| compound | space group | system | method | volume [Å³ per atom] | lab value |
|---|---|---|---|---|---|
| MgBeSn2As4 | I-4 | - | PET-OMAD-S (machine-learned potential) | 24.6 | - |
| Pb6SnTe7 | R-3m | - | DFT-HSE06 | 34.2 | - |
| NaCaCdSb | F-43m | - | HSEsol | 26.6 | - |
| L12 Fe3Pt | Pm-3m | +2.4% biaxial strain in the (110) plane | DFT-HSE06 | 13.6 | unstrained Fe3Pt (Pm-3m): volume 14.49 Å³/atom (diffraction) |
| Hf2SnC | R3m | - | HSE03 | 17.4 | - |
| Ta5V | P-3m1 | - | DFT-r2SCAN | 17.3 | - |
| SrBaCu2As2 | P-3m1 | - | WC | 23.3 | - |
| ZnO | P63mc | - | r2SCAN+D4 | 11.7 | - |
| AgMg2AlTe4 | I-42m | at 1.5 GPa | r2SCAN+rVV10 | 30.8 | - |
| MgCd3S3Te | Pmn2_1 | - | MACE-MPA-0 (machine-learned potential) | 27.8 | - |
| CaSi2 | P4332 | - | DFT-r2SCAN | 21.4 | CaSi2 (P-3m1): volume 22.25 Å³/atom (diffraction) |
| Ni2Al3 | P6_3/mmc | - | DFT-r2SCAN | 14.5 | - |